Computed values

When BaFeO2.5 (monoclinic vacancy-ordered perovskite, P21/c) is measured, the ordered moment is 4.2 μB (for Fe, 300 K, neutron powder diffraction). r2SCAN+U predicts that dibarium ferrite (Ba<sub>2</sub>Fe<sub>2</sub>O<sub>5</sub>) [No. 63] has a site magnetic moment (max.) of 3.67 μB, a magnetisation μ<sub>0M</sub> of 0.00 T and a FM stabilisation energy against the most favourable competing order of -228.1 meV per magnetic atom.

r2SCAN+U predicts that cobalt(II) niobate (CoNb<sub>2</sub>O<sub>6</sub>) [No. 15] (remark: the magnetic order is undecided) has a site magnetic moment (max.) of 2.61 μB, a magnetisation μ<sub>0M</sub> of 0.33 T and a FM stabilisation energy against the most favourable competing order of 0.0 meV per magnetic atom.

r2SCAN+U predicts that LiCrPO4 [Pnma] has a site magnetic moment (max.) of 3.13 μB, a magnetisation μ<sub>0M</sub> of 0.00 T and a FM stabilisation energy against the most favourable competing order of -5 meV per magnetic atom.

PBE gives nickel monohydride (NiH) [No. 221] a site magnetic moment (max.) of 0.23 μB, a magnetisation μ<sub>0M</sub> of 0.17 T, an abs((N_↑ − N_↓)/(N_↑ + N_↓)) at E<sub>F</sub> of 54 % and a FM stabilisation energy against the most favourable competing order of 2 meV per magnetic atom.

r2SCAN+U predicts that Be1 Mn1 O4 Si1 [No. 24] has a site magnetic moment (max.) of 4.11 μB, a magnetisation μ<sub>0M</sub> of 0.00 T and a FM stabilisation energy against the most favourable competing order of -0.9 meV per magnetic atom.

r2SCAN+U gives Ni7 O8 [No. 123] a site magnetic moment (max.) of 1.66 μB, a magnetisation μ<sub>0M</sub> of 0.00 T, an abs((N_↑ − N_↓)/(N_↑ + N_↓)) at E<sub>F</sub> of 0.0 % and a FM stabilisation energy against the most favourable competing order of -46.5 meV per magnetic atom.

r2SCAN+U predicts that As2 Co1 O6 Zr1 [No. 122] has a site magnetic moment (max.) of 2.56 μB, a magnetisation μ<sub>0M</sub> of 0.00 T and a FM stabilisation energy against the most favourable competing order of -3 meV per magnetic atom.

r2SCAN predicts that Al2 Cr4 S7 [No. 1] has a site magnetic moment (max.) of 3.35 μB, a magnetisation μ<sub>0M</sub> of 0.00 T, an abs((N_↑ − N_↓)/(N_↑ + N_↓)) at E<sub>F</sub> of 0.0 % and a FM stabilisation energy against the most favourable competing order of -65 meV per magnetic atom.

r2SCAN+U predicts that Ni3(BO3)2 [Pnnm] has a site magnetic moment (max.) of 1.71 μB, a magnetisation μ<sub>0M</sub> of 0.00 T and a FM stabilisation energy against the most favourable competing order of -5 meV per magnetic atom.

r2SCAN predicts that Ba2NiTaO6 [R3m] (remark: the magnetic order is undecided) has a site magnetic moment (max.) of 1.63 μB, a magnetisation μ<sub>0M</sub> of 0.08 T and a FM stabilisation energy against the most favourable competing order of 0.0 meV per magnetic atom.

r2SCAN+U predicts that Ag1 Cs1 F6 Ni1 [No. 74] has a site magnetic moment (max.) of 1.54 μB, a magnetisation μ<sub>0M</sub> of 0.00 T and an abs((N_↑ − N_↓)/(N_↑ + N_↓)) at E<sub>F</sub> of 100 %.

r2SCAN gives LiCaUF8 [I-4] (remark: the magnetic order is undecided) a site magnetic moment (max.) of 0.86 μB, a magnetisation μ<sub>0M</sub> of 0.08 T and a FM stabilisation energy against the most favourable competing order of 0.0 meV per magnetic atom.

Experiment gives Ge1 Se1 U1 (UGeTe type, I4/mmm) an ordered moment of 0.3 μB (for U). PBE predicts that Ge1 Se1 U1 [No. 129] has a site magnetic moment (max.) of 1.98 μB, a magnetisation μ<sub>0M</sub> of 0.00 T, an abs((N_↑ − N_↓)/(N_↑ + N_↓)) at E<sub>F</sub> of 0.0 % and a FM stabilisation energy against the most favourable competing order of -13 meV per magnetic atom.

r2SCAN+U gives Fe3 O8 V2 [No. 2] (remark: the magnetic order is undecided) a site magnetic moment (max.) of 3.92 μB, a magnetisation μ<sub>0M</sub> of 0.16 T and a FM stabilisation energy against the most favourable competing order of -147 meV per magnetic atom.

r2SCAN+U predicts that Cs2 F6 Mn1 V1 [No. 225] (remark: the magnetic order is undecided) has a site magnetic moment (max.) of 4.31 μB, a magnetisation μ<sub>0M</sub> of 0.15 T and a FM stabilisation energy against the most favourable competing order of 0.0 meV per magnetic atom.

HSE06 predicts that F3 Li1 V1 [No. 148] has a site magnetic moment (max.) of 2.25 μB, a magnetisation μ<sub>0M</sub> of 0.00 T and a FM stabilisation energy against the most favourable competing order of -90 meV per magnetic atom.

r2SCAN+rVV10 predicts that Br2 Cl1 Cr1 Cs1 [No. 9] has a site magnetic moment (max.) of 3.47 μB, a magnetisation μ<sub>0M</sub> of 0.00 T and a FM stabilisation energy against the most favourable competing order of -13 meV per magnetic atom.

r2SCAN+rVV10 predicts that K1 Lu1 Mn1 Se3 [No. 63] has a site magnetic moment (max.) of 4.08 μB, a magnetisation μ<sub>0M</sub> of 0.00 T and a FM stabilisation energy against the most favourable competing order of -87 meV per magnetic atom.

r2SCAN predicts that Fe3 Ge2 Zn1 [No. 191] has a site magnetic moment (max.) of 2.31 μB, a magnetisation μ<sub>0M</sub> of 0.00 T, an abs((N_↑ − N_↓)/(N_↑ + N_↓)) at E<sub>F</sub> of 0.0 % and a FM stabilisation energy against the most favourable competing order of -24.2 meV per magnetic atom.

r2SCAN predicts that Mg1 Mn1 S2 [No. 166] has a site magnetic moment (max.) of 4.39 μB and a magnetisation μ<sub>0M</sub> of 0.00 T.

PBE predicts that Li1 Mn1 O1 [No. 139] has a site magnetic moment (max.) of 2.91 μB, a magnetisation μ<sub>0M</sub> of 0.00 T, an abs((N_↑ − N_↓)/(N_↑ + N_↓)) at E<sub>F</sub> of 0.0 % and a FM stabilisation energy against the most favourable competing order of -201.8 meV per magnetic atom.

r2SCAN+U gives Mn1 Mo2 O7 [No. 176] a site magnetic moment (max.) of 4.20 μB, a magnetisation μ<sub>0M</sub> of 0.00 T and a FM stabilisation energy against the most favourable competing order of -3 meV per magnetic atom.

r2SCAN gives As1 H1 Pd1 U1 [No. 156] a site magnetic moment (max.) of 2.24 μB and an abs((N_↑ − N_↓)/(N_↑ + N_↓)) at E<sub>F</sub> of 73 %.

HSE06 gives Ba1 F2 O5 Ru2 [No. 5] a site magnetic moment (max.) of 1.39 μB and a magnetisation μ<sub>0M</sub> of 0.00 T.

r2SCAN gives Fe1 I1 K2 O6 [No. 164] a site magnetic moment (max.) of 3.87 μB, a magnetisation μ<sub>0M</sub> of 0.00 T and a FM stabilisation energy against the most favourable competing order of -82 meV per magnetic atom.

r2SCAN+U predicts that F11 Fe6 O1 [No. 38] has a site magnetic moment (max.) of 3.97 μB, a magnetisation μ<sub>0M</sub> of 0.05 T and a FM stabilisation energy against the most favourable competing order of -46 meV per magnetic atom.

r2SCAN gives Cu1 La2 O6 Zr1 [No. 14] a site magnetic moment (max.) of 0.54 μB, a magnetisation μ<sub>0M</sub> of 0.00 T and a FM stabilisation energy against the most favourable competing order of -109 meV per magnetic atom.

r2SCAN gives Li1 O4 Ti1 V1 [No. 91] a site magnetic moment (max.) of 1.41 μB, a magnetisation μ<sub>0M</sub> of 0.00 T and a FM stabilisation energy against the most favourable competing order of -12 meV per magnetic atom.

r2SCAN+U predicts that Co5 Na1 O6 [No. 1] has a site magnetic moment (max.) of 2.76 μB, a magnetisation μ<sub>0M</sub> of 0.16 T and a FM stabilisation energy against the most favourable competing order of -85 meV per magnetic atom.

As measured, Sr2LuRuO6 (P21/c) has an ordered moment of 2.1 μB (powder, for Ru, neutron diffraction). PBE predicts that Sr2LuRuO6 [P21/c] has a site magnetic moment (max.) of 1.47 μB, a magnetisation μ<sub>0M</sub> of 0.00 T and a FM stabilisation energy against the most favourable competing order of -62 meV per magnetic atom.

r2SCAN predicts that Co1 Ge1 Ir1 Mn1 [No. 131] has a site magnetic moment (max.) of 3.53 μB, a magnetisation μ<sub>0M</sub> of 1.12 T, an abs((N_↑ − N_↓)/(N_↑ + N_↓)) at E<sub>F</sub> of 88 % and a FM stabilisation energy against the most favourable competing order of 132 meV per magnetic atom.

r2SCAN gives Cs2V2O5 [C2/m] a site magnetic moment (max.) of 0.68 μB, a magnetisation μ<sub>0M</sub> of 0.00 T and a FM stabilisation energy against the most favourable competing order of -45 meV per magnetic atom.